Calculated properties

| formula | symmetry | case | experimental value | functional | remark | result |
|---|---|---|---|---|---|---|
| trigonal ordered WSe$_{1.5}$Te$_{0.5}$ | P$\bar{3}$m1 | neutral interstitial Te, 36-atom supercell, referenced to the pure elements | - | rVV10 | - | E$_{form}$ 2.33 eV |
| CuAl5 | - | (001) film, about 13 Å thick ({111} on the underlying cubic axes), with Mg for the outermost Al | - | DFT-LDA | doubtful | density of states within about 0.2 eV of the Fermi energy 0.361 states/eV per atom |
| BeMgO2 | P3m1 | - | - | GGA-PBE | - | calculated largest gap near E$_F$ 4.481 eV; calculated energy of the lowest unoccupied state relative to the highest occupied state 4.481 eV |
| trigonal Zr$_3$S$_2$Se$_4$ | P$\bar{3}$m1 | neutral missing Zr atom (next to 6 Se), 36-atom supercell, referenced to the pure elements | - | r²SCAN+D3(BJ) | - | E$_{form}$ 8.25 eV |
| CoPdNi | P3m1 | - | - | PET-OMat-S (machine-learned potential) | - | G$_{VRH}$ 81.57 GPa; Hill-averaged Young's modulus 213.0 GPa; elastic stiffness constant C$_{11}$ 315.4 GPa; elastic stiffness constant C$_{12}$ 132.4 GPa; elastic stiffness constant C$_{13}$ 103.0 GPa; elastic stiffness constant C$_{33}$ 333.9 GPa |
| HgTe | P3221 | Li substituting for Hg, 1 in 12 | undoped HgTe (F-43m): band gap = 0 eV (a semimetal, at an unstated temperature) | PBE+D4 | - | calculated largest gap near E$_F$ 0.443 eV; calculated energy of the lowest unoccupied state relative to the highest occupied state 0.000 eV |
| GeAsSe | Pnna | sheet, 3 layers | - | HSE06@PBE | - | electron affinity (EA) 3.77 eV |
| trigonal ordered MoS$_{1.5}$Te$_{0.5}$ | P3m1 | Nb atom occupying a Mo lattice site (next to 6 S), 1 of 8 replaced | - | DFT-LDA | doubtful: it includes the strain energy of another functional's geometry | substitutional energy -0.96 eV |
| β-HgS | F-43m | (110) surface, 12.5 Å film | - | GGA-PBEsol | - | average nearest-neighbor distance 2.496 angstrom; extent of the slab's atomic coordinates along the surface normal 10.77 angstrom; minimum atomic pair distance r$_{min}$ 2.480 angstrom |
| hexagonal VS$_2$ | P6$_3$/mmc | 2D slab, 1-layer slab | - | PBE+D3(BJ) | - | cleavage energy E$_{cl}$ 0.56 J m-2 |
| zinc-blende InSb | F-43m | (110) surface, 13.7 Å film | bulk InSb (sphalerite, F-43m): band gap = 0.17 eV (300 K, direct) | DFT-LDA | - | calculated smallest direct gap 0.512 eV |
| Al2NP | P3m1 | Se substituting for P, 25% Se | - | GGA-PBEsol | - | unit cell dimension a 3.465 angstrom; unit-cell parameter c 5.861 angstrom; ⟨d$_{NN}$⟩ (dopant site, 4-fold coordination) 2.419 angstrom; change in average atomic volume 1.972 % |
| rhombohedral Li$_2$TaNbO$_6$ | R$\bar{3}$ | (11$\bar{2}$0) slab, t$_{film}$ = 7.8 Å | - | HSE06@PBE | - | valence band maximum below the vacuum level 8.11 eV |
| rhombohedral Pb$_3$SnSe$_4$ | R$\bar{3}$m | In atom occupying a Pb lattice site (site 2 of 2), 1 of 12 replaced | - | GGA-PBE | - | unit cell dimension a 4.353 angstrom; unit-cell parameter c 42.78 angstrom; ⟨d$_{NN}$⟩ (dopant site, 6-fold coordination) 3.058 angstrom; change in average atomic volume -0.829 % |
| TaNb2V2N5 | P3m1 | Cr substituting for V (site 2 of 2), 16.7% Cr | - | GGA-PBEsol | doubtful: the average over energy may be far from the value at the Fermi level itself, and can even change the other way | density of states within about 0.4 eV of the Fermi energy 0.188 states/eV per atom |
| PtNiSi2 | Pmn21 | (100) surface, 3.5 Å film | - | SevenNet-0 (machine-learned potential) | - | surface energy 1.07 J m-2 |
| monoclinic ordered In$_{0.5}$Ga$_{0.5}$Sb | Cm | - | - | GGA-PBEsol | doubtful | avg. Fermi velocity v$_F$ 8.873 10⁵ m/s |
| rhombohedral MgCd$_3$SnSiO$_8$ | R3m | - | - | GGA-PBEsol | - | reciprocal of the direction-averaged inverse hole effective mass 1.305 m₀; excess enthalpy over a mechanical mixture of F$\bar{4}$3m Mg$_4$SnSiO$_8$ and F$\bar{4}$3m Cd$_4$SnSiO$_8$ 21.75 meV atom⁻¹ |
| trigonal ordered Ga$_{0.5}$Al$_{0.5}$As | P3m1 | (11$\bar{2}$0) slab, t$_{film}$ = 6.0 Å | - | GGA-PBEsol | - | electron affinity (EA) 4.59 eV |
| In2PAs | Pmm2 | neutral P vacancy, under +1% of biaxial strain in the (100) plane ({110} on the underlying cubic axes), 32-atom cell | - | DFT-LDA | - | calculated largest gap near E$_F$ 0.364 eV; calculated energy of the lowest unoccupied state relative to the highest occupied state 0.000 eV |
| cubic K$_2$PtBr$_6$ | - | (1 1 1) slab, t$_{film}$ = 18.3 Å | - | GGA-PBE | - | electron affinity (EA) 4.99 eV |
| trigonal AlGa$_5$N$_6$ | P31m | (10$\bar{1}$0) slab, t$_{film}$ = 9.6 Å | - | GGA-PBE | - | electron affinity (EA) 3.99 eV |
| orthorhombic KHg$_2$ | Imma | - | - | GGA-PBEsol | - | density of states within about 0.2 eV of the Fermi energy 0.529 states/eV per atom |
| orthorhombic Zr$_3$WRu$_2$Si$_3$ | Amm2 | - | - | r²SCAN | - | density of states within about 0.2 eV of the Fermi energy 0.346 states/eV per atom |